Simulation summary

In4TeSeS2 [P3m1] was studied in LDA, where its volume equals 27.6 Å³ per atom.

Measurements on unstrained SiO2 (P3221) find a volume of 12.58 Å³/atom (298 K, diffraction). SiO2 [I4_1/amd] (+1.5% biaxial strain in the (100) plane) was studied in non-SCC DFTB (tight binding), where its volume equals 8.4 Å³ per atom.

W6AlSiC4 [P-6m2] (-1% uniaxial strain along [1-100]) was studied in MACE-MPA-0 (machine-learned potential), where its volume equals 12.0 Å³ per atom.

Within MACE-MPA-0 (machine-learned potential), Ir2Cu [I4/mmm] is found to have a volume of 13.8 Å³ per atom.

Within PET-MAD-S 1.6 (machine-learned potential), LiAlTe2 [I-42d] is found to have a volume of 30.0 Å³ per atom.

Mg3Hg5S7Se [P3m1] was studied in PBEsol, where its volume equals 24.8 Å³ per atom.

Experimentally, TlS (I4/mcm) has a volume of 25.76 Å³/atom (diffraction). tetragonal TlS [I4/mcm] was studied in PBE, where its volume equals 28.0 Å³ per atom.

BaHfO2S [P4/mmm] (at 3 GPa) was studied in PBE, where its volume equals 18.0 Å³ per atom.

antiperovskite Sr3SnO [Pm-3m] (-2% uniaxial strain along [110]) was studied in PBE, where its volume equals 27.4 Å³ per atom.

Within MACE-MPA-0 (machine-learned potential), B20 CoSi [P2_13] (+2% uniaxial strain along [001]) is found to have a volume of 10.8 Å³ per atom.

Sr2TiSnO6 [Fm-3m] (-1% biaxial strain in the (001) plane) was studied in PET-MAD-S 1.6 (machine-learned potential), where its volume equals 12.5 Å³ per atom.

Within rigid-ion Morse (force field), Ge3SiO8 [C2/m] (-0.8% uniaxial strain along [001]) is found to have a volume of 9.1 Å³ per atom.

ZrTi5N4O6 [Cm] was studied in MACE-MPA-0+D3(BJ) (machine-learned potential), where its volume equals 12.0 Å³ per atom.

Al3PAsSb [P3m1] (-1.5% biaxial strain in the (0001) plane) was studied in PBEsol, where its volume equals 23.4 Å³ per atom.

In experiments on Ca3SnO (Pm-3m), the volume is 22.59 Å³/atom (diffraction). Within MACE-MPA-0 (machine-learned potential), antiperovskite Ca3SnO is found to have a volume of 23.1 Å³ per atom.

Cs2PtAuH6 [Fm-3m] was studied in SevenNet-l3i5 (machine-learned potential), where its volume equals 20.1 Å³ per atom.

AgCu3O2 [R-3m] (at 16 GPa) was studied in vdW-DF-cx, where its volume equals 12.3 Å³ per atom.

Hf3SnO8 [P-4m2] was studied in PBEsol, where its volume equals 11.0 Å³ per atom.

RuAl2 [I4/mmm] was studied in PBEsol, where its volume equals 13.7 Å³ per atom.

Within r2SCAN, In3GaSbAs3 [Pmm2] (-1% biaxial strain in the (001) plane) is found to have a volume of 28.3 Å³ per atom.

Within PBE, Zn2SeTe [P3m1] (-2% biaxial strain in the (10-10) plane) is found to have a volume of 25.9 Å³ per atom.

As measured, LiCl (Fm-3m) has a volume of 17.00 Å³/atom (diffraction). Within PET-OMat-S (machine-learned potential), LiCl [P6_3mc] is found to have a volume of 20.9 Å³ per atom.

Within PBE, InAlSb2 [R3m] (at 8 GPa) is found to have a volume of 29.2 Å³ per atom.

Mn6SnGe [P4/mmm] was studied in SevenNet-l3i5 (machine-learned potential) (remark: not the ground state), where its volume equals 13.5 Å³ per atom.

Within SevenNet-l3i5+D3(BJ) (machine-learned potential), CuGaBr4 [C2/m] (+1% uniaxial strain along [010]) is found to have a volume of 24.9 Å³ per atom.

W4S5Se3 [Cm] was studied in MACE-MPA-0+D3(BJ) (machine-learned potential), where its volume equals 18.9 Å³ per atom.

Experimentally, In (I4/mmm) has a volume of 26.02 Å³/atom (diffraction). In [P6_3/mmc] was studied in PBEsol, where its volume equals 25.3 Å³ per atom.

Within r2SCAN, SnGeSi2N4 [I-4] (at 8 GPa) is found to have a volume of 12.0 Å³ per atom.

Within PBEsol, BaSrTi2O6 [R3m] (+1% biaxial strain in the (0001) plane) is found to have a volume of 12.5 Å³ per atom.

In2Ga2PAs2Sb [Pmm2] (+1.6% uniaxial strain along [001]) was studied in revPBE+D3(BJ), where its volume equals 26.2 Å³ per atom.

In experiments on LiPdGa2 (Fm-3m), the volume is 13.87 Å³/atom (diffraction). LiPdGa2 [Fm-3m] was studied in PBE, where its volume equals 14.8 Å³ per atom.

Ge3Si3N8 [Pm] (-0.75% biaxial strain in the (100) plane) was studied in PBE, where its volume equals 11.5 Å³ per atom.